First-principles data

tetragonal ZnYSn₂ (space group I4/mmm) by HSE06 (remark: without LO-TO splitting) → highest phonon wavenumber at q = 0 (without LO–TO splitting) 179 cm⁻¹
rhombohedral Ir₄NiSi₂ (space group R3̄m), +4.5% biaxial strain in the (0001) plane, other dimensions held by r2SCAN (remark: without LO-TO splitting) → highest phonon wavenumber at q = 0 (without LO–TO splitting) 350 cm⁻¹
tetragonal HfTiZn (space group P4/nmm) by HSE06 (remark: without LO-TO splitting) → highest phonon wavenumber at q = 0 (without LO–TO splitting) 295 cm⁻¹
tetragonal AlBP₂ (space group P4̄m2), on the lattice of AlBAs2 by PBEsol (remark: without LO-TO splitting) → highest phonon wavenumber at q = 0 (without LO–TO splitting) 615 cm⁻¹
cubic NiAl₂ (space group Fm3̄m) by HSE12+SOC (remark: without LO-TO splitting) → highest phonon wavenumber at q = 0 (without LO–TO splitting) 317 cm⁻¹
hexagonal Ti₃Ir₂NiGa₃ (space group P6̄2m) by PBEsol (remark: without LO-TO splitting) → highest phonon wavenumber at q = 0 (without LO–TO splitting) 314 cm⁻¹
monoclinic LaRhGa (space group C2/m) by PBEsol (remark: without LO-TO splitting) → highest phonon wavenumber at q = 0 (without LO–TO splitting) 196 cm⁻¹
cubic LiCo₂Si (space group Fm3̄m) by AM05 (remark: without LO-TO splitting) → highest phonon wavenumber at q = 0 (without LO–TO splitting) 561 cm⁻¹
hexagonal MgYCu₂ (space group P6₃/mmc) by PET-OMAD-S (machine-learned potential) (remark: without LO-TO splitting) → highest phonon wavenumber at q = 0 (without LO–TO splitting) 268 cm⁻¹
tetragonal LaAuZnGa₂ (space group I4̄m2), on the lattice of LaCuZnGa2 by r2SCAN (remark: without LO-TO splitting) → highest phonon wavenumber at q = 0 (without LO–TO splitting) 250 cm⁻¹
VTaGe4 (space group C2/m), at 5 GPa by r2SCAN (remark: without LO-TO splitting) → highest phonon wavenumber at q = 0 (without LO–TO splitting) 267 cm⁻¹
tetragonal LiLa₂CuO₂S₂ (space group P4̄m2), -1.6% biaxial strain in the (100) plane by PBEsol (remark: without LO-TO splitting) → highest phonon wavenumber at q = 0 (without LO–TO splitting) 488 cm⁻¹
orthorhombic copper(II) metasilicate (CuSiO₃) (space group Pmma), -3% uniaxial strain along [010] by HSE06+D3(BJ) (remark: not the ground state; without LO-TO splitting) → highest phonon wavenumber at q = 0 (without LO–TO splitting) 1123 cm⁻¹
rhombohedral Al₃B₂P₃As₂ (space group R3m) by HSE06 (remark: without LO-TO splitting) → highest phonon wavenumber at q = 0 (without LO–TO splitting) 758 cm⁻¹
monoclinic Ag₆AsPS₈ (space group Pm), -1.6% uniaxial strain along [100] by CHGNet 0.3.0 (machine-learned potential) (remark: without LO-TO splitting) → highest phonon wavenumber at q = 0 (without LO–TO splitting) 386 cm⁻¹
trigonal SrRuTeO₆ (space group P312), -2.4% uniaxial strain along [0001], other dimensions held by r2SCAN (remark: without LO-TO splitting) → highest phonon wavenumber at q = 0 (without LO–TO splitting) 683 cm⁻¹
cubic Cs₂CaGeCl₆ (space group Fm3̄m) by PBEsol (remark: without LO-TO splitting) → highest phonon wavenumber at q = 0 (without LO–TO splitting) 270 cm⁻¹
rhombohedral InAlPSb (space group R3m), on the lattice of InGaPSb by SevenNet-0 (machine-learned potential) (remark: without LO-TO splitting) → highest phonon wavenumber at q = 0 (without LO–TO splitting) 401 cm⁻¹
tetragonal NiPdAu₂In₈ (space group I4/mmm) by HSE06 (remark: without LO-TO splitting) → highest phonon wavenumber at q = 0 (without LO–TO splitting) 177 cm⁻¹
rutile tin(IV) oxide (space group P4₂/mnm), +3% biaxial strain in the (100) plane by LDA (remark: without LO-TO splitting) → highest phonon wavenumber at q = 0 (without LO–TO splitting) 734 cm⁻¹ [measured: unstrained SnO2 (rutile, P42/mnm): highest zone-centre phonon 776 cm⁻¹ (B2g Raman)]
orthorhombic silicon(IV) oxide (SiO₂) (space group Ibam) by r2SCAN (remark: without LO-TO splitting) → highest phonon wavenumber at q = 0 (without LO–TO splitting) 1230 cm⁻¹ [measured: SiO2 (P42/mnm): highest zone-centre phonon 966.2 cm⁻¹ (Raman)]
MgHg5Se4Te2 (space group P3m1), -1% biaxial strain in the (0001) plane by PET-MAD-S 1.6 (machine-learned potential) (remark: without LO-TO splitting) → highest phonon wavenumber at q = 0 (without LO–TO splitting) 263 cm⁻¹
rhombohedral lithium indate (LiInO₂) (space group R3̄m) by PBEsol+D3 (remark: without LO-TO splitting) → highest phonon wavenumber at q = 0 (without LO–TO splitting) 488 cm⁻¹
tetragonal Rb₂HfCl₄Br₂ (space group I4/mmm) by PET-MAD-S 1.6+D3(BJ) (machine-learned potential) (remark: without LO-TO splitting) → highest phonon wavenumber at q = 0 (without LO–TO splitting) 323 cm⁻¹
tetragonal Ag₂ScBSe₄ (space group I4̄) by PBEsol (remark: without LO-TO splitting) → highest phonon wavenumber at q = 0 (without LO–TO splitting) 548 cm⁻¹
tetragonal Ta₂WMo (space group P4/mmm) by PBEsol (remark: without LO-TO splitting) → highest phonon wavenumber at q = 0 (without LO–TO splitting) 240 cm⁻¹
Cd2Zn2Se3Te (space group C2) by MACE-MPA-0 (machine-learned potential) (remark: without LO-TO splitting) → highest phonon wavenumber at q = 0 (without LO–TO splitting) 189 cm⁻¹
rhombohedral indium gallium zinc oxide (InGaZnO₄) (space group R3m), +1.5% uniaxial strain along [1-100] by PBEsol (remark: without LO-TO splitting) → highest phonon wavenumber at q = 0 (without LO–TO splitting) 626 cm⁻¹
tetragonal ScInN₂ (space group I4₁/amd) by PET-MAD-S 1.6+D3(BJ) (machine-learned potential) (remark: without LO-TO splitting) → highest phonon wavenumber at q = 0 (without LO–TO splitting) 516 cm⁻¹
monoclinic CdZn₃Se₂Te₂ (space group Pm), -3.6% biaxial strain in the (010) plane, other dimensions held by PBEsol (remark: without LO-TO splitting) → highest phonon wavenumber at q = 0 (without LO–TO splitting) 239 cm⁻¹
cubic ZrTaZn₄ (space group F4̄3m) by MACE-MPA-0 (machine-learned potential) (remark: without LO-TO splitting) → highest phonon wavenumber at q = 0 (without LO–TO splitting) 250 cm⁻¹
monoclinic hafnium trisulphide (HfS₃) (space group P2₁/m), +3% uniaxial strain along [100], other dimensions held by rVV10 (remark: without LO-TO splitting) → highest phonon wavenumber at q = 0 (without LO–TO splitting) 493 cm⁻¹ [measured: unstrained HfS3 (P21/m): highest zone-centre phonon 525 cm⁻¹ (Bu diatomic S-S stretch, infrared transmission)]